HSE06 predicts that zinc diphosphide (ZnP2) in C2/c, monoclinic has a theoretical smallest direct gap of 1.35 eV. In the lab, ZnP2 (P41212) shows a smallest direct gap of 2.46 eV (optical spectra).
HSE06 gives PbIBr in Pnma a theoretical smallest direct gap of 3.45 eV and a theoretical SOC-corrected band gap of 2.49 eV.